First-principles data

* Rb2HgBr2F2 in I4/mmm: r2SCAN+rVV10 mass per unit volume 5.22 g/cm³, decomposition energy (negative if stable) -30 meV/atom, cohesion energy 2.97 eV atom⁻¹
* NaHf3P4 (sodium hafnium phosphide) in No. 166: GGA-PBEsol 300 K nanowire resistivity for a square cross section 8 nm on a side 70.3 μΩ cm
* SrLu2S4 in Pnma: r²SCAN mass per unit volume 5.72 g/cm³, decomposition energy (negative if stable) -49 meV/atom, cohesion energy 5.60 eV atom⁻¹ [expt.: density = 5.84 g/cm³ (CaFe2O4 type, X-ray density)]
* CdTlAsTe3 in No. 156: r²SCAN heat of formation -0.23 eV atom⁻¹
* β-HgCu2I4 in No. 121: r2SCAN+rVV10 V/N 32.1 Å3/atom [expt.: volume = 32.45 Å³/atom (diffraction)]
* LiCaHg intermetallic in No. 44: GGA-PBEsol net spin moment 0.00 μB per atom
* LiBaGe2 (lithium barium germanide) in No. 62: r²SCAN rms Fermi velocity 3.09 10⁵ m/s, plasma energy ratio max(ħω_p)/min(ħω_p) 2.77
* KRhTe2 (potassium rhodium telluride) in No. 164: r2SCAN+rVV10 mass per unit volume 5.94 g/cm³, cohesion energy 3.68 eV atom⁻¹
* Zr3O4F4 in No. 121: r²SCAN V/N 11.9 Å3/atom
* ZnPtS2 (zinc platinum sulfide) in No. 131: r²SCAN mass per unit volume 7.02 g/cm³, decomposition energy (negative if stable) 97 meV/atom, cohesion energy 3.93 eV atom⁻¹
* La3Ge2Br3 in P21/m, no spin: r2SCAN+rVV10 heat of formation -1.60 eV atom⁻¹
* Cs4Te2Cl3 in No. 123: r2SCAN+rVV10 net spin moment 0.00 μB per atom
* Pb2TeO5 in No. 15: r²SCAN heat of formation -1.25 eV atom⁻¹
* LaNaGeSe4 in No. 40: r²SCAN calculated energy gap 1.68 eV
* LiNiH3 (lithium nickel hydride) in No. 63: r²SCAN net spin moment 0.00 μB per atom
* BiCa4SbO in No. 107: HSE calculated E_g^dir 1.82 eV
* scrutinyite-type SnO2: r2SCAN+rVV10 net spin moment 0.00 μB per atom
* BaCaGa4O8 (barium calcium gallium oxide) in No. 44: r²SCAN (remark: without LO-TO splitting) highest phonon wavenumber at q = 0 (without LO–TO splitting) 781 cm⁻¹
* Ge2P2S6 in No. 14: TASK calculated energy difference ΔE_g between the smallest direct and fundamental band gaps in TASK 0.22 eV
* Fe3Si (iron silicide) in No. 221, transition: Curie: PBE linear response linear-response Curie–Weiss temperature Θ_CW 1308 K, magnon bandwidth from linear-response theory 572 meV
* RbMnTe2 (rubidium manganese telluride) in No. 119: r²SCAN rms Fermi velocity 4.11 10⁵ m/s, difference in squared plasma frequency (majority spin minus minority spin) 4.8 eV²
* Lu2CdSe4 in Fd-3m: r2SCAN+rVV10 net spin moment 0.00 μB per atom
* Zr2TiGeO8 in Cmm2: r2SCAN, of the electrons alone, at long wavelengths RI 2.254, optical anisotropy Δn 0.146
* CuPt-ordered InGaAs2 in R3m: r²SCAN heat of formation -0.39 eV atom⁻¹